| crystal | space group | system | method | volume [Å3/atom] | measured |
|---|---|---|---|---|---|
| As1 Ca2 Li2 Sb1 | Pmm2 | -2.4% axial strain in the [100] direction | PBE | 23.5 | - |
| As1 O5 Ta1 | Pnma | - | PET-MAD-S 1.6 (machine-learned potential) | 15.8 | - |
| Ga1 In3 P3 Sb1 | R3m | -0.5% isotropic strain within the (0001) plane | PET-OMAD-S (machine-learned potential) | 25.9 | - |
| Cd2ZnSTe2 | P3m1 | - | PET-OMat-S (machine-learned potential) | 30.8 | - |
| In1 P1 Pd2 | Pmn21 | - | PET-OMAD-S (machine-learned potential) | 16.4 | - |
| Ge1 Mg1 N4 Si1 Sn1 | Cm | +2% isotropic strain within the (001) plane | PET-OMAD-S (machine-learned potential) | 13.0 | - |
| Bi1 Cs2 F6 Hg1 | Fm-3m | under 2 GPa | PBEsol | 20.9 | - |
| Sc5InN6 | C2/m | -1% biaxial strain in the (100) plane | WC | 11.3 | - |
| Al1 Ga1 In2 S6 | P-6m2 | - | SevenNet-0 (machine-learned potential) | 21.6 | - |
| Br1 Cl1 K2 | R-3m | -0.5% isotropic strain within the (0001) plane | r2SCAN | 33.3 | - |
| Ag1 K2 S4 V1 | Fddd | - | PBEsol | 25.0 | volume = 26.18 Å³/atom (diffraction) |
| O5 Sn1 W1 | I4mm | - | r2SCAN | 18.5 | - |
| Ge1 O6 Si1 Sn1 | P2 | - | rigid-ion Morse (force field) | 18.0 | - |
| Co7 Rh3 | P3m1 | +2% isotropic strain within the (0001) plane | PBEsol | 11.8 | - |
| Ag2 Ba1 S2 | P-3m1 | -3% isotropic strain within the (10-10) plane | MACE-MPA-0 (machine-learned potential) | 23.9 | unstrained Ag2 Ba1 S2 (P-3m1): volume = 23.97 Å³/atom (diffraction) |
| Mo2 Nb1 W1 | P2/m | +2% isotropic strain within the (001) plane | revTPSS | 16.4 | - |
| N3 Nb2 Ta1 | Cmcm | Cmcm configuration, 44% heteroatomic pairs | MACE-MPA-0 (machine-learned potential) | 10.9 | - |
| NaMoS3 | Pm-3m | at 1.5 GPa | LDA | 19.9 | - |
| Mg1 O2 Zn1 | Pmn21 | - | r2SCAN+rVV10 | 11.7 | - |
| As1 Na1 Zn1 | P4/nmm | - | PBEsol | 20.0 | - |
| quartz (silicon(IV) oxide) | P3221 | - | rigid-ion Morse (force field) | 12.7 | volume = 12.56 Å³/atom (diffraction) |
| wurtzite CdSe | P63mc | +1.2% biaxial strain in the (0001) plane | PET-OMAD-S (machine-learned potential) | 28.5 | unstrained CdSe (P63mc): volume = 28.05 Å³/atom (diffraction) |
| RbKPtI6 | F-43m | -0.75% uniaxial strain along [111] | PBEsol | 37.9 | - |
| Ag3 Al1 Cu3 Sn1 | Pm | +1.2% isotropic strain within the (001) plane | r2SCAN | 15.6 | - |